Calculated properties

Within PBEsol, Cs6OBr4 (space group R-3c) (-0.75% biaxial strain in the (10-10) plane) is found to have a conduction-band effective mass of 0.36 m0. GaNbTe2 (space group P-3m1) was studied in optB86b-vdW, where its N(E) within ~0.2 eV of EF equals 0.357 states/eV per atom and its avg. Fermi velocity vF equals 3.595 10⁵ m/s. In4Al2AsSb5 (space group P3m1) was studied in SevenNet-0 (machine-learned potential), where its volume per atom equals 33 A^3/atom. cubic Ir3Hf (space group Pm-3m, cubic) was studied in PBEsol, where its N(E) within ~0.2 eV of EF equals 0.676 states/eV per atom and its avg. Fermi velocity vF equals 5.086 10⁵ m/s. Within PBE, Na2AuP (space group Cmcm) (-0.5% uniaxial strain along [001]) is found to have a volume per atom of 22 A^3/atom. Within PBEsol, orthorhombic Hf2BiKO6 (space group Amm2, orthorhombic) (space group Cm before optimization) is found to have a volume per atom of 14 A^3/atom. Within PBEsol, In4PSb3 (space group Pmm2) is found to have a volume per atom of 32 A^3/atom. monoclinic W2GaCuO8 (space group C2/c, monoclinic) (under biaxial strain of +2% in the (100) plane, other dimensions fixed) was studied in r2SCAN (remark: doubtful), where its hole effective mass (harmonic mean over directions) equals 2.970 m0. GaAl3N4 (space group P3m1) was studied in PBE, where its formation enthalpy equals -1.2 eV per atom. Measurements on unstrained Cu2O (Pn-3m) find a volume of 12.96 Å³/atom (diffraction). Within PBE+U, Cu2O (space group Pn-3m) (-1.5% uniaxial strain along [111]) is found to have a volume per atom of 14 A^3/atom. Within WC, marcasite-type CuSe2 is found to have a N(E) within ~0.2 eV of EF of 0.485 states/eV per atom. Within PBEsol, cubic BiFeSrBaO6 (space group F-43m, cubic) (pressure: 2 GPa) (remark: not the ground state; doubtful) is found to have a N(E) within ~0.2 eV of EF of 0.146 states/eV per atom and a spin polarisation near the Fermi level of -81.18 %.